How well do first-principles methods describe Rb2WBr6 (Fm-3m)?

Lattice constant a. Experiment gives 10.489 Å (diffraction) and 10.5 Å (cubic). Calculations give 10.51 Å with r2SCAN, 10.34 Å with PBEsol and 10.73 Å with PBE.

Volume. Experiment gives 32.06 Å³/atom (diffraction). Calculations give 31.28 Å³/atom with rVV10+U, 30.91 Å³/atom with rev-vdW-DF2, 32.24 Å³/atom with r2SCAN, 31.82 Å³/atom with PET-MAD-S 1.6 (machine-learned potential), 33.37 Å³/atom with HSE06, 35.19 Å³/atom with PET-OMat-S (machine-learned potential), 34.31 Å³/atom with PBE and 30.74 Å³/atom with PBEsol.

Formation energy. Experiment gives -1106 kJ/mol, or -1.274 eV/atom (formation enthalpy, single crystal, 298 K). Calculations give -1.317 eV/atom with PET-MAD-S 1.6 (machine-learned potential), -1.127 eV/atom with PBE, -1.214 eV/atom with PET-OMat-S (machine-learned potential), -1.104 eV/atom with HSE06, -1.308 eV/atom with r2SCAN and -1.174 eV/atom with PBEsol.